Simulation summary

## chalcopyrite copper aluminium ditelluride, substitutional palladium on the aluminum site ($\mathrm{Pd_{Al}}$), 1 in every 8 substituted
PBEsol results
remark: doubtful
energy of substitution: 1.16 eV

## orthorhombic ordered HgSe$_{0.6}$Te$_{0.4}$(010) surface [Imm2, #44], thickness t = 11.1 Å
HSE06 results
computed minimum vertical band gap: 0.869 eV

## rhombohedral Ba$_{2}$BiTaO$_{6}$, substitutional tungsten on the barium site ($\mathrm{W_{Ba}}$), 1 in every 6 substituted
r²SCANh results
computed largest spacing between adjacent energy levels near the Fermi level: 1.743 eV
computed E$_{LUMO}$ − E$_{HOMO}$: 1.743 eV
net spin magnetisation per cell: 2 μB
largest on-site spin moment: 1.205 μB
experiment: Ba2BiTaO6 (R-3): band gap 3.2 eV (film, 40 nm, optical absorption)

## trigonal TaMoAs$_{2}$ [P$\bar{3}$m1, #164], substitutional niobium on the molybdenum site ($\mathrm{Nb_{Mo}}$), 1 in every 9 substituted
BLYP results
remark: doubtful: it includes the strain energy of another functional's geometry
energy of substitution: -1.07 eV

## Mg3N2 [P63/mmc]
vdW-DF-cx results
computed energy band gap: 1.46 eV
experiment: Mg3N2 (Ia-3): band gap 2.8 eV

## Ti2Nb2In, (010) film, about 11 Å thick (on the ordered crystal's own axes)
PBEsol results
DOS within ~0.2 eV of E$_{F}$: 1.259 states/eV per atom

## Ni5GeAs2, (001) film, about 11 Å thick (on the ordered crystal's own axes), with Sb for the outermost As
PBEsol results
average nearest-neighbor distance: 2.388 Å
out-of-plane distance between the outermost atoms: 10.78 Å
shortest interatomic distance between a substituted site and the remainder of the film: 2.580 Å

## monoclinic SrAu$_{3}$Si$_{2}$(100) surface [C2/m, #12], thickness t = 14.6 Å
HISS results
remark: doubtful
DOS within ~0.2 eV of E$_{F}$: 0.210 states/eV per atom

## orthorhombic Cd$_{4}$OS$_{3}$ [Pmn2$_{1}$, #31]
BEEF-vdW results
formation energy from the elements: -0.77 eV per atom

## Pt4S6TeSe [Cm]
rev-vdW-DF2 results
volume per atom: 19.4 Å³ per atom

## HfPd$_{2}$Sn, film with its surfaces parallel to the (110) planes, thickness t ≈ 9 Å
HSE06 results
work function φ: 4.23 eV

## cubic RbMgBO$_{3}$ [P2$_{1}$3, #198], neutral missing magnesium atom ($\mathrm{v_{Mg}}$), pure-element reservoirs, 24-atom supercell
HSE06 results
remark: doubtful: it includes the strain energy of another functional's geometry
defect formation energy: 9.51 eV

## tetragonal Sc$_{5}$GeTe$_{4}$ [I4/m, #87]
PET-MAD-S 1.6 (machine-learned potential) results
formation energy from the elements: -1.30 eV per atom

## Pd$_{2}$AuCu$_{2}$, film with its surfaces parallel to the (001) planes, ~9 Å thick ({110} of the parent tetragonal lattice), outermost Pd replaced by Ni
HSEsol results
net spin moment: 0.21 μ_B/atom

## rhombohedral ordered Sn$_{0.5}$Si$_{1.5}$S$_{3}$ [R3, #146]
rev-vdW-DF2 results
formation energy from the elements: -0.44 eV per atom

## monoclinic ordered Ga$_{0.625}$Al$_{0.375}$Sb [Cm, #8], substitutional silicon on the aluminum site ($\mathrm{Si_{Al}}$) (site 2 of 3), 1 in every 6 substituted
WC results
remark: doubtful: it includes the strain energy of another functional's geometry
energy of substitution: 1.20 eV